First-principles data

Q: What does vdW-DF-cx give for P in P2/m?
A: The cell volume per atom is 18.7 A^3/atom.
Experiment gives P (Cmce) a volume of 19.03 Å³/atom (293 K, diffraction).

Task: estimate the DFT-HSE06 result for Zr2CoPd3Ge3 in Amm2.
Answer: cell volume per atom 15.9 A^3/atom

Task: estimate the SevenNet-0 (machine-learned potential) result for InAl4N2Sb3 in R3m (remark: doubtful: it relaxed to a cell whose proportions differ from the given one's by over 8%).
Answer: cell volume per atom 21.8 A^3/atom

Task: estimate the DFT-r2SCAN result for Cs5AuO2Te in P4/mmm (+0.75% uniaxial strain along [001]).
Answer: cell volume per atom 39.4 A^3/atom

Q: What does r2SCAN+SOC give for lead(II) zirconate in Amm2 (-0.75% uniaxial strain along [001])?
A: The cell volume per atom is 14.6 A^3/atom.
In experiments on unstrained PbZrO3 (Amm2), the volume is 14.36 Å³/atom (diffraction).

Task: estimate the rev-vdW-DF2 result for ordered WSe1.25S0.75 in Cm (-0.75% uniaxial strain along [010]).
Answer: cell volume per atom 19.6 A^3/atom

Task: estimate the PET-MAD-S 1.6 (machine-learned potential) result for Ti4ZnRh in P4/nmm.
Answer: cell volume per atom 15.7 A^3/atom

Q: What does DFT-HSE06 give for Pd2In in C2/m?
A: The cell volume per atom is 16.5 A^3/atom.